DFT results

DFT-HSE06 gives Au1 O2 Sr1 in C2/m a calculated min. direct gap of 3.095 eV.
HISS predicts that Ga2 Li2 S3 Se1 in C2 has a volume of 20.5 Å³/atom.
DFT-PBEsol predicts that Hf1 Pt1 Zn1 in P6̄2m has a bulk elastic modulus of 170 GPa.
mBEEF predicts that Cl2 F4 K2 Ti1 in C2/m has a volume of 19.8 Å³/atom.
r2SCAN-L gives Ta2N in P63/mmc a calculated band gap of 0.00 eV. In experiments on Ta2N (hexagonal, P63/mmc), the band gap is 0 eV (metallic, no gap).
HISS predicts that Co2 Mn1 Pt1 in P4/mmm has an elastic stiffness constant C44 of -34.41 GPa and a largest local spin magnetic moment μ_spin of 4.249 μB.
DFT-PBEsol predicts that Ag1 Cl3 Mg1 in P3̄1m ((112̄0) plane strained biaxially by +2.4%) has a static k value of 6.5.
DFT-PBEsol gives Mg2GeO4 in Imma a calculated min. direct gap of 2.996 eV. Experiment gives Mg2GeO4 (spinel, Fd-3m) an optical gap of 5.1 eV (film, spectroscopic ellipsometry).
DFT (LDA) gives Ag1 Cl1 Sr1 Te1 in P4/nmm a directionally averaged hole effective mass (harmonic mean) of 0.447 m0.
DFT-r2SCAN gives S3 Si2 Te1 in C2 a Tr(κ_L)/3 at 300 K of 8.168 W/mK and a mean phonon thermal conductivity κ_ph at 300 K, excluding phonon-isotope scattering of 8.392 W/mK.
DFT-r2SCAN predicts that Ga1 Hf1 Mo1 in I4mm has a volume of 17.2 Å³/atom.
DFT-HSE06 predicts that ZrAuIn in F-43m (-1.5% biaxial strain in the (111) plane) has a calculated band gap of 0.64 eV.
DFT-PBEsol gives Au2 Bi1 In1 in Pm (external pressure of 2 GPa) (remark: without LO-TO splitting) a maximum zone-center phonon frequency (no LO-TO splitting) of 129 cm-1.
DFT-PBEsol predicts that Ag1 Au1 Na2 Te2 in P6̄m2 has a bulk elastic modulus of 34 GPa.
DFT-HSE06 gives YCuAs in P63/mmc a D(E) averaged from about 0.2 eV below to about 0.2 eV above E_F of 0.447 states/eV per atom.
DFT-HSE06 predicts that Ga1 In3 N5 Sc1 in R3m ((0001) plane strained biaxially by -1.5%) has a perpendicular strain ε_⊥ along the (0001) normal of 0.939 %.
AM05 gives Al1 La2 Mg1 in Fm3̄m a D(E) averaged from about 0.2 eV below to about 0.2 eV above E_F of 0.818 states/eV per atom and a ⟨v_F⟩ of 2.965 10⁵ m/s.
DFT-PBEsol predicts that N1 Sc2 in P3̄m1 has an E_f of -1.36 eV per atom.
WC predicts that Ag2 K2 S4 Ti1 in C222 has a volume of 24.3 Å³/atom.
DFT-PBEsol gives Li4 Ta5 W1 in Cmmm a bulk elastic modulus of 72 GPa.
r2SCAN+D3(BJ) predicts that Mo2 S2 Se4 W1 in Cm (under uniaxial strain of +1.2% in the [010] direction) has a volume of 19.8 Å³/atom.
DFT (LDA) predicts that Ge1 Sc1 Te3 in P3̄1m (remark: without LO-TO splitting) has a maximum zone-center phonon frequency (no LO-TO splitting) of 293 cm-1.
DFT-PBEsol predicts that As2 Ba2 Mg2 O1 in P6₃/mmc (remark: without LO-TO splitting) has a maximum zone-center phonon frequency (no LO-TO splitting) of 563 cm-1.
r2SCAN0 gives As1 Ga3 In1 P3 in R3m ((0001) plane strained biaxially by -0.5%) a calculated band gap of 2.10 eV.
HSEsol+SOC predicts that BaAg5 in P6/mmm has a volume of 22.1 Å³/atom. As measured, it has a volume of 21.94 Å³/atom (diffraction).
GFN1-xTB (tight binding) predicts that B1 Ga4 P5 in I4̄m2 (remark: without LO-TO splitting) has a maximum zone-center phonon frequency (no LO-TO splitting) of 572 cm-1.
DFT-r2SCAN gives Hg2SeTe in R3m (+4.5% biaxial strain in the (11-20) plane, other dimensions held) a wavenumber of the lowest-lying optical phonon at the Brillouin zone centre (negative if imaginary) of 17.61 cm-1.
DFT-r2SCAN gives Ba1 Bi2 Ca1 Mg4 Sb2 in Cm a crystal density of 4.938 g/cc, an average nearest-neighbor distance of 2.989 Å, a cell parameter a of 17.94 Å, a lattice constant b of 4.788 Å, a c-axis lattice parameter of 8.252 Å and an angle between the a and c axes of the conventional cell of 117.4 degrees.
DFT-PBEsol predicts that Nb2CrMn in Fm-3m (+1% uniaxial strain along [001]) has a D(E) averaged from about 0.2 eV below to about 0.2 eV above E_F of 0.797 states/eV per atom, a ⟨v_F⟩ of 3.987 10⁵ m/s, an E_strain of 1.553 meV atom⁻¹ and a uniaxial stress σ (positive in tension) of 3.469 GPa.
PET-MAD-S 1.6 (machine-learned potential) gives Cu2 Ge2 Y1 Zr1 in P6̄m2 a G_H of 58.79 GPa, a polycrystalline Young's modulus (Hill) of 150.4 GPa, an elastic stiffness constant C11 of 210.3 GPa, an elastic stiffness constant C12 of 79.11 GPa, an elastic stiffness constant C13 of 81.33 GPa and an elastic stiffness constant C33 of 138.6 GPa.
PET-MAD-S 1.6+D3(BJ) (machine-learned potential) gives alpha-As₂Te₃ in C2/m ((001) plane strained biaxially by +2%) (remark: without LO-TO splitting) a maximum zone-center phonon frequency (no LO-TO splitting) of 197 cm-1. Measurements on unstrained As2Te3 (alpha, monoclinic, C2/m) find a highest zone-centre phonon of 200 cm⁻¹ (powder, 300 K, Raman spectroscopy).
DFT-r2SCAN predicts that Cu2 Eu2 In1 in Immm has an E_f of -0.32 eV per atom.